At the HSE06 level, a neutral Te-on-Zr antisite defect in Zr2N2Te (#164) (simulation box of 30 atoms) shows a N(E) within ~0.4 eV of E_F of 0.063 states/eV per atom. According to WC, a substitutional Pt impurity at the Pd site (site 1 of 4) in MoPd9Ag2 (#123) (1/18 substitution) has a N(E) within ~0.4 eV of E_F of 0.993 states/eV per atom. At the PBEsol level, a neutral Al-on-Pt antisite defect in PtNi3Al4 (#139) (simulation box of 32 atoms) shows a N(E) within ~0.4 eV of E_F of 0.386 states/eV per atom. At the SG4 level, Mg2Rh (#139) shows a N(E) within ~0.4 eV of E_F of 0.348 states/eV per atom. At the PBEsol level, a neutral Pd-on-Hf antisite defect in HfPd6In (#123) (simulation box of 32 atoms) shows a N(E) within ~0.4 eV of E_F of 0.709 states/eV per atom. At the LDA level, Ag4Cu5 (Cm) shows a N(E) within ~0.4 eV of E_F of 0.289 states/eV per atom. At the r2SCAN level, S substituting for C in TiTaAlC (P-6m2) (1 in 8) shows a N(E) within ~0.4 eV of E_F of 0.371 states/eV per atom. At the SG4 level, C substituting for N in Sc3SnN2 (P63/mmc) (1 in 12) shows a N(E) within ~0.4 eV of E_F of 0.266 states/eV per atom. According to PBEsol, ScFeGe (#129) has a N(E) within ~0.4 eV of E_F of 0.999 states/eV per atom, a DOS spin polarization near E_F of -33.68 % and a maximum local spin moment of 1.342 μB. Experiment gives ScFeGe (P-62m) an ordered moment of 0.53 μB (for Fe, at 4 K, by neutron diffraction, on a single crystal). According to HSE06, a substitutional W impurity at the Ta site (site 2 of 2) in HfZrTa2Se8 (#8) (1/4 substitution) has a N(E) within ~0.4 eV of E_F of 0.274 states/eV per atom. At the SG4 level, Sr3PdAl3Ge2 (#189) shows a N(E) within ~0.4 eV of E_F of 0.421 states/eV per atom. According to PBEsol, Au substituting for Ni in TiNiAl2 (P3m1) (1 in 9) has a N(E) within ~0.4 eV of E_F of 0.697 states/eV per atom. At the PBEsol level, L12 Ni3In shows a N(E) within ~0.4 eV of E_F of 1.156 states/eV per atom, a DOS spin polarization near E_F of -26.48 % and a maximum local spin moment of 0.238 μB. According to PBEsol, a neutral vacant Si site in Ti5GaSi2 (#140) (simulation box of 32 atoms) has a N(E) within ~0.4 eV of E_F of 1.138 states/eV per atom. According to optB88-vdW, TaWS3Se (Cm) has a N(E) within ~0.4 eV of E_F of 0.497 states/eV per atom. According to HSE06, a neutral Al vacancy (next to 1 Al, 2 As and 4 Sb) in Al2AsSb (Cm) (32-atom cell) has a N(E) within ~0.4 eV of E_F of 0.265 states/eV per atom.